MoPtSe4 in P-6m2 was studied in DFT (r2SCAN), where its near-Fermi-level density of states (DOS, window half-width ≈ 0.2 eV) equals 0.550 states/eV per atom.
PbHfO₂S in P4/mmm, No. 123 (under 9 GPa pressure) was studied in DFT-PBE, where its lowest optical-branch frequency at the BZ center (negative for an imaginary mode) equals -171.8 cm-1.
WO₃ in P4/nmm, No. 129 was studied in PET-OMat-S (machine-learned potential) (remark: doubtful), where its elastic stiffness c44 equals 68.43 GPa, its Poisson's ratio (Voigt–Reuss–Hill average) equals 0.258, its longitudinal sound velocity vl (polycrystalline) equals 7.535 km s⁻¹, its polycrystalline shear wave velocity equals 4.306 km s⁻¹ and its Debye temperature from elastic constants equals 586.2 K. Experiment gives WO3 (phase not stated) a Debye temperature of 380 K (1 to 55 K, calorimetric, heat capacity).
TiSiC₂ in P6₃mc, No. 186 was studied in GLLB-SC, where its hole conductivity effective mass (directional harmonic mean) equals 0.922 m₀.
L12 TiCo₃ was studied in EAM (force field), where its average volume per atom equals 12.6 Å³/atom. Experiment gives it a volume of 11.80 Å³/atom (diffraction).
Zn₄SnSeTe₄ in P4mm, No. 99 was studied in LAK (remark: doubtful), where its near-Fermi-level density of states (DOS, window half-width ≈ 0.2 eV) equals 0.372 states/eV per atom.
Within PET-MAD-S 1.6 (machine-learned potential), ThCr2Si2-type BaPd₂As₂ in I4/mmm, No. 139 ((001) plane strained biaxially by +3.6%) is found to have an average volume per atom of 21.9 Å³/atom.
Within DFT (r2SCAN), an atomically thin sheet of ZrHfP₂Cl₂ is found to have a mean 2D Young's modulus of 59.50 N/m.
In2GaSb3 in Imm2 was studied in DFT (r2SCAN) (remark: without LO-TO splitting), where its highest optical phonon frequency at Γ equals 205 cm-1.
SnPbSi₂O₈ in Imm2, No. 44 was studied in HSE06@PBE, where its calculated energy gap equals 3.09 eV.
Within DFT (r2SCAN), CsLiWO₄ in I4̄, No. 82 is found to have an average volume per atom of 20.7 Å³/atom.
Within DFT-PBEsol, HgZnSe₂ in R3m, No. 160 ((0001) biaxial strain, ε∥ = +2%, ε⊥ = 0) is found to have a mean nearest-neighbor separation of 2.524 Å, a distance from zinc to the closest atom in its first coordination shell of 2.450 Å and a longest Zn bond length in the first coordination shell of 2.543 Å.
wurtzite SnC in P63mc (+0.75% biaxial strain in the (0001) plane) was studied in PBE0@PBE, where its calculated energy gap equals 2.10 eV.
InGaSb2 in F-43m was studied in PET-MAD-S 1.6 (machine-learned potential), where its K0 equals 44 GPa.
Within DFT-PBE, NiCu in R-3m (on the lattice of PtCu) is found to have a near-Fermi-level density of states (DOS, window half-width ≈ 0.2 eV) of 1.179 states/eV per atom, a ⟨vF⟩ of 2.827 10⁵ m/s, a DOS spin polarization near EF of -59.12 % and a maximum local spin moment of 0.467 Bohr magnetons.
Within DFT-PBEsol, CaCd₂P₂ in P3̄m1, No. 164 (+1.6% [112̄0] uniaxial strain) (remark: without LO-TO splitting) is found to have a highest optical phonon frequency at Γ of 255 cm-1.
Mg₃Cu₅S₇Se in P3m1, No. 156 was studied in DFT-PBEsol, where its near-Fermi-level density of states (DOS, window half-width ≈ 0.4 eV) equals 0.563 states/eV per atom.
HfSnSSe₃ in P3m1, No. 156 ((0001) biaxial strain, ε∥ = +2%, ε⊥ = 0) was studied in r2SCAN+D3(BJ), where its hole conductivity effective mass (directional harmonic mean) equals 0.315 m₀, its strain energy equals 8.961 meV/atom and its mean in-plane stress σ∥ (positive = tensile) equals 2.836 GPa.
wurtzite-derived ZnSiN₂ (+0.75% [100] uniaxial strain) was studied in DFT-PBE, where its calculated minimum direct band gap equals 3.837 eV.
FeZn₃O₄ in Pmn2₁, No. 31 was studied in PBE+U, where its formation enthalpy equals -1.69 eV/atom.
AuCu9Ga2 in P3m1 was studied in PBE+D3(BJ) (remark: doubtful), where its near-Fermi-level density of states (DOS, window half-width ≈ 0.4 eV) equals 0.322 states/eV per atom.
TiNi15Al4 in P4/mmm (+1.5% biaxial strain in the (110) plane, other dimensions held) was studied in DFT-PBEsol (remark: doubtful), where its near-Fermi-level density of states (DOS, window half-width ≈ 0.4 eV) equals 0.816 states/eV per atom.
AuCu₂Ti in F4̄3m, No. 216 was studied in rVV10, where its near-Fermi-level density of states (DOS, window half-width ≈ 0.2 eV) equals 0.882 states/eV per atom and its ⟨vF⟩ equals 3.085 10⁵ m/s.
Within Tersoff (force field), zincite (ZnO) ((0001) plane strained biaxially by -2.4%) is found to have a strain energy of 9.716 meV/atom and a mean in-plane stress σ∥ (positive = tensile) of -5.574 GPa.
Within DFT (LDA), Sc₂GaAlO₆ in P6̄m2, No. 187 is found to have a calculated energy gap of 3.13 eV.
In8P3As5 in Amm2 (Amm2 order with 54% unlike pairs) was studied in DFT-PBEsol, where its average volume per atom equals 27.2 Å³/atom.
Within r2SCAN+rVV10, B2 MgLi in Pm-3m is found to have a calculated energy gap of 0.00 eV.
Ir2Si in P63/mmc (at 5 GPa) was studied in MACE-MPA-0 (machine-learned potential), where its average volume per atom equals 13.6 Å³/atom.
Within DFT-PBE, Al₇PAs₆ in Imm2, No. 44 ((001) biaxial strain, ε∥ = +1%, ε⊥ = 0) is found to have a strain energy of 2.160 meV/atom and a mean in-plane stress σ∥ (positive = tensile) of 1.512 GPa.
Within MACE-MPA-0 (machine-learned potential), SiGe in P3m1, No. 156 is found to have an average volume per atom of 21.8 Å³/atom.
Mn₄SSeTe₂ in R3m, No. 160 was studied in LAK, where its magnetization M equals 2.50 μB per atom.
Within DFT-PBE, Sn₂Sb₂Se₅ in Cm, No. 8 is found to have a formation enthalpy of -0.30 eV/atom. In experiments on Sn2Sb2Se5 (phase not stated), the formation enthalpy is -338.6 kJ/mol (298 K, EMF).